formula & symmetry & system & functional & average volume per atom [Å^3/atom] & experimental value \\
\hline
Au3Ge & Pmmn, orthorhombic & - & DFT-r2SCAN & 17.8 & - \\
SrMg2Ir4Si4 & I-42m, tetragonal & at 7.5 GPa & MACE-MPA-0 (machine-learned potential) & 17.3 & - \\
C34H42N6NiS4 & P-1, triclinic & at 0.5 GPa & r²SCAN+rVV10 & 9.5 & C34H42N6NiS4 (P-1) at ambient pressure: volume = 10.96 Å³/atom (296 K, diffraction) \\
GaInPAs & Pmm2 & at 0.5 GPa & DFT-PBEsol & 23.8 & - \\
ZrIrGa5 & P4/mmm, tetragonal & biaxially strained by +2% in the (001) plane & DFT-r2SCAN & 17.4 & - \\
NbMo2O6 & P42/mnm & -1.5% biaxial strain in the (100) plane & DFT-r2SCAN & 11.3 & - \\
ordered SnS0.2Se1.8 & P3m1, trigonal & - & r²SCAN+D3(BJ) & 26.0 & - \\
SrAg3Al2 & P6/mmm, hexagonal & +3% [0001] uniaxial strain & DFT-PBEsol & 20.3 & - \\